Calculated properties

Crystal, Symmetry, System, Theory, Remark, Result, measured
(110) ZnSe surface, -, 12.0 Å film, DFT-r2SCAN, -, electron affinity 3.70 eV, "electron affinity 4.12 eV ((110) face, photoemission ionisation energy minus band gap)"
Ge7Si3, Cm, "Ga substituting for Si (site 2 of 3), 1 in 9", PET-OMat-S (machine-learned potential), -, substitution energy 0.21 eV, -
Ge2Si3, R3m, "Al substituting for Si (site 5 of 6), 1 in 24", MACE-MPA-0 (machine-learned potential), -, substitution energy 0.18 eV, -
(11-20) ordered HgS0.5Se0.5 surface, #156, 4.3 Å film, PET-MAD-S 1.6 (machine-learned potential), -, surface energy 0.17 J/m2, -
Hf4Ni4Si3Ge, P-43m, "neutral Ge interstitial, 24-atom cell, from the pure elements", SevenNet-0 (machine-learned potential), -, defect formation energy 2.02 eV, -
ordered Sb2Se1.5Te1.5, #12, "free-standing 2D crystal, 1 layer", rev-vdW-DF2, -, ionization energy 5.34 eV, -
NbAsP, #8, -, PET-MAD-S 1.6 (machine-learned potential), -, energy of formation -0.67 eV/atom, -
(010) C54-TiSi2 surface, -, 8.3 Å film, DFT (LDA), -, density of states within about 0.2 eV of the Fermi level 0.517 states/eV per atom, -
HfZrH4, C2/m, "(010) surface, 7.0 Å film", DFT-PBE, -, distance between the film's outermost nuclei 5.419 Å; shortest distance between two atoms 1.925 Å, -
(001) FeMoP surface, #62, 13.3 Å film, DFT-PBE, doubtful, work function 4.28 eV, -
Ga2AlN3, #42, "free-standing 2D crystal, 3 layers", DFT (LDA), -, theoretical band gap 2.17 eV, "Ga2AlN3 (alloy, P63mc): band gap 4.09 eV (film, photoluminescence peak)"
VN, -, "(11-20)-oriented slab, about 8 Å thick", RPBE, doubtful, work function 3.95 eV, -
AlBSb2, #160, "Zn incorporated on the B sublattice, 1 in 7", DFT-PBEsol, -, density of states within about 0.4 eV of the Fermi level 0.141 states/eV per atom, -
ordered Hf0.75Zr0.25S2, #10, -, MACE-MPA-0+D3(BJ) (machine-learned potential), -, volume 21.7 Å³/atom, -
HfSeS, #156, "Ga incorporated on the Hf sublattice (site 1 of 2), 1 in 8", r²SCAN+D3(BJ), doubtful, net spin moment of the cell 0.328 μB; largest spin moment on one atom 0.065 μB, -
InYGeSiO7, #1, -, SevenNet-0 (machine-learned potential), -, energy of formation -2.46 eV/atom, -